Q: What does GGA-PBE give for Ge3CoP3 (P2_1, no. 4)?
A: The heat of formation is -0.2 eV per atom.

Task: estimate the WC result for LiBiO3 (R-3c) (on the lattice of LiNbO3).
Answer: theoretical bandgap energy 0.9 eV
In experiments on unstrained LiBiO3 (Pccn), the band gap is 1.63 eV.

Q: What does LDA give for C15b Laves phase MgCu4Sn (-2% uniaxial strain along [110])?
A: The theoretical bandgap energy is 0.0 eV.

Task: estimate the PET-MAD-S 1.6 (machine-learned potential) result for Pt3TeSe5 (P31m) (remark: doubtful: it relaxed to a cell whose proportions differ from the given one's by over 8%).
Answer: heat of formation -0.5 eV per atom

Task: estimate the GGA-PBE result for HfCoPt2Si4 (Pm) (remark: doubtful: it includes the strain energy of another functional's geometry).
Answer: heat of formation -0.5 eV per atom

Q: What does GGA-PBE give for Fe3CoNi2 (C2/m, no. 12)?
A: The a is 7.842 angstrom, the cell length b is 3.612 angstrom, the unit-cell parameter c is 5.004 angstrom, the ρ is 8.415 g cm⁻³, the avg. NN distance rNN is 2.495 angstrom and the cell angle beta (conventional cell) is 106.8 degrees.

Task: estimate the GGA-PBE result for Tl2Na3Ag3Se4 (Cm, no. 8).
Answer: mean atomic volume 28 A^3/atom

Q: What does HSE06@PBE give for WMoSeTe3 (P3m1, no. 156)?
A: The theoretical lowest direct bandgap is 1.535 eV.

Q: What does EAM (force field) give for PdCo5 (P-6m2, no. 187)?
A: The mean atomic volume is 12 A^3/atom.

Q: What does GGA-PBE give for B20 manganese silicide (P2_13, no. 198) (-1.6% biaxial strain in the (001) plane)?
A: The net magnetization is 0.5 μB per atom.
As measured, unstrained MnSi (cubic B20, P213) has a saturation moment per atom of 0.2 μB (single crystal, SQUID magnetometry).

Task: estimate the MACE-MPA-0 (machine-learned potential) result for MgZnSiO4 (Imma, no. 74) (+0.8% biaxial strain in the (001) plane).
Answer: mean atomic volume 10 A^3/atom

Task: estimate the HSE06@PBE result for CdZnSn2O6 (R3, no. 146).
Answer: theoretical bandgap energy 2.7 eV